First-principles data

HSE06 hybrid DFT predicts that Al2ZnS4 (I-4) has a calculated min. direct gap of 4.34 eV.
r²SCANh predicts that antifluorite K2Te has a calculated min. direct gap of 3.11 eV, a calculated band gap including spin-orbit coupling of 2.85 eV, a ρ of 2.50 g cm⁻³ and an energy above the lowest-energy combination of other phases of -182 meV per atom. In the lab, it shows a density of 2.51 g/cm³ (fluorite, X-ray).
HSE06 hybrid DFT predicts that NaInS2 (P2) has a calculated min. direct gap of 1.39 eV.
DFT (PBE) predicts that Mn4OS3 (R3m) has a calculated min. direct gap of 1.30 eV.
r2SCAN meta-GGA predicts that YLi2CsO3 (P63mc) has a calculated min. direct gap of 3.61 eV.
r2SCAN meta-GGA gives MgAgF5 (P21/m) a calculated min. direct gap of 1.74 eV.
HSE06 hybrid DFT gives Tc3Nb3In2Te6 (P-6) a calculated min. direct gap of 0.90 eV and a calculated band gap including spin-orbit coupling of 0.69 eV.
r2SCAN meta-GGA gives Ag4Li2S3 (I-42m) a calculated min. direct gap of 1.98 eV.
HSE06 hybrid DFT gives Ag2MgF4 (Cmmm) a calculated min. direct gap of 3.28 eV, a ρ of 4.58 g cm⁻³ and an energy above the lowest-energy combination of other phases of 32 meV per atom.
r²SCAN+rVV10 gives TlReO4 (P-1) a calculated min. direct gap of 3.65 eV.
HSE06 hybrid DFT predicts that MnBe2O3 (Imm2) has a calculated min. direct gap of 4.68 eV.
HSE06 hybrid DFT predicts that ScTlF4 (I4/mcm) has a calculated min. direct gap of 5.64 eV.
HSE06+D3 predicts that CaHBr (P4/nmm) has a calculated min. direct gap of 4.98 eV, a ρ of 3.66 g cm⁻³ and an energy above the lowest-energy combination of other phases of -44 meV per atom. In experiments on it, the density is 3.41 g/cm³ (PbFCl type).
HSE06 hybrid DFT predicts that double perovskite TaGaCa2O6 has a calculated min. direct gap of 6.19 eV.
r²SCAN+U predicts that LiAgMn2O5 (C2/m) has a calculated min. direct gap of 1.75 eV.
HSE06 hybrid DFT gives AgCuRb2C4 (P-3m1) a calculated min. direct gap of 3.75 eV, a ρ of 2.49 g cm⁻³ and an energy above the lowest-energy combination of other phases of 365 meV per atom.
r²SCAN+rVV10 predicts that PbMnI4 (P2/m) has a calculated min. direct gap of 2.67 eV.
HSE06 hybrid DFT predicts that α-SnSe (Pnma) has a calculated min. direct gap of 0.93 eV. When it is measured, the smallest direct gap is 1.07 eV (orthorhombic (GeS-type, Pnma), single crystal, 20 K, photoreflectance).
HSE06 hybrid DFT predicts that CsLuI4 (I-4) has a calculated min. direct gap of 4.74 eV.
HSE06 hybrid DFT predicts that Hg3Te2Br2 (R32) has a calculated min. direct gap of 2.77 eV. Experimentally, Hg3Te2Br2 (cubic, I213) has a band gap of 2.7 eV.
r²SCANh gives BeAl2S4 (Pnma) a calculated min. direct gap of 3.61 eV, a ρ of 2.41 g cm⁻³ and an energy above the lowest-energy combination of other phases of -13 meV per atom.
HSE06 hybrid DFT predicts that Bi7Ir2I3 (Cm) has a calculated min. direct gap of 0.85 eV.
r2SCAN meta-GGA predicts that pyroxene-type FeGeO3 has a calculated min. direct gap of 0.09 eV.
HSE06 hybrid DFT gives HfBeO3 (R-3c) a calculated min. direct gap of 6.78 eV.
HSE06 hybrid DFT predicts that RbAu2PS4 (I222) has a calculated min. direct gap of 2.45 eV.
r2SCAN meta-GGA gives NiRb2As2 (Cmcm) a calculated min. direct gap of 0.97 eV.
r²SCAN+U gives V2MgO5 (Cmcm) a calculated min. direct gap of 2.28 eV.
HSE06 hybrid DFT predicts that Ga2AuO4H (R-3m) has a calculated min. direct gap of 2.97 eV.
HSE06 hybrid DFT gives BaCs2P2O7 (R-3m) a calculated min. direct gap of 6.21 eV, a ρ of 4.00 g cm⁻³ and an energy above the lowest-energy combination of other phases of 24 meV per atom.
DFT (PBE) gives RuZrLiSb (F-43m) a calculated min. direct gap of 1.75 eV.
DFT (PBEsol) gives Li2B2S5 (Cmcm) a calculated min. direct gap of 2.32 eV.
HSE06 hybrid DFT gives VLiSiO5 (P21/m) a calculated min. direct gap of 3.86 eV.